Calculated properties

Formula & Symmetry & Method & Result & experiment \\
\hline
Sc2Cu3In2 & R-3m & MACE-MPA-0 (machine-learned potential) & arithmetic mean of the Voigt and Reuss shear moduli 20.75 GPa; Hill Young's modulus EH 56.49 GPa; elastic constant C11 113.2 GPa; elastic constant C12 69.45 GPa; elastic constant C13 45.58 GPa; elastic constant C33 82.30 GPa & - \\
HfTiOS & P-3m1 & MACE-MPA-0 (machine-learned potential) & arithmetic mean of the Voigt and Reuss shear moduli 72.46 GPa; Hill Young's modulus EH 194.8 GPa; elastic constant C11 279.6 GPa; elastic constant C12 142.2 GPa; elastic constant C13 183.8 GPa; elastic constant C33 314.6 GPa & - \\
Pb4HgTeSe4 & I4/m & GFN1-xTB (tight binding) & arithmetic mean of the Voigt and Reuss shear moduli 41.27 GPa; Hill Young's modulus EH 106.1 GPa; elastic constant C11 205.6 GPa; elastic constant C12 44.39 GPa; elastic constant C13 -0.71 GPa; elastic constant C33 243.5 GPa & - \\
MgAg2SiSe4 & Pmn21 & PET-MAD-S 1.6 (machine-learned potential) & arithmetic mean of the Voigt and Reuss shear moduli 13.69 GPa; Hill Young's modulus EH 37.43 GPa; Voigt-Reuss-Hill Poisson ratio ν_VRH 0.367; longitudinal sound speed in the polycrystalline material 3.669 km/s; polycrystalline shear wave velocity 1.681 km/s; Debye temperature (elastic) 192.8 K & - \\
CrSi2 & Fddd & DFT (PBEsol) & arithmetic mean of the Voigt and Reuss shear moduli 146.9 GPa; Hill Young's modulus EH 357.4 GPa; Voigt-Reuss-Hill Poisson ratio ν_VRH 0.217; longitudinal sound speed in the polycrystalline material 8.861 km/s; polycrystalline shear wave velocity 5.329 km/s; Debye temperature (elastic) 775.7 K & CrSi2 (P6222): shear modulus 147 GPa, Young's modulus 347 GPa, Poisson's ratio 0.18, Debye temperature 793 K (single crystal, from elastic constants, from the single-crystal elastic constants of Nakamura) \\
TiAs2O6Cl2 & P-3 & r2SCAN+D3(BJ) & arithmetic mean of the Voigt and Reuss shear moduli 13.26 GPa; Hill Young's modulus EH 29.85 GPa; elastic constant C11 58.40 GPa; elastic constant C12 -3.32 GPa; elastic constant C13 3.96 GPa & - \\
Al5NP4 & I-4 & PET-OMAD-S (machine-learned potential) & arithmetic mean of the Voigt and Reuss shear moduli 49.60 GPa; Hill Young's modulus EH 127.4 GPa; elastic constant C11 150.9 GPa; elastic constant C12 65.08 GPa; elastic constant C13 77.51 GPa; elastic constant C33 143.2 GPa & - \\
ordered In0.8Al0.2Sb & Imm2 & PET-MAD-S 1.6 (machine-learned potential) & arithmetic mean of the Voigt and Reuss shear moduli 21.71 GPa; Hill Young's modulus EH 55.99 GPa; Voigt-Reuss-Hill Poisson ratio ν_VRH 0.289; empirical-model Hv 3.279 GPa; longitudinal sound speed in the polycrystalline material 3.689 km/s; polycrystalline shear wave velocity 2.009 km/s & - \\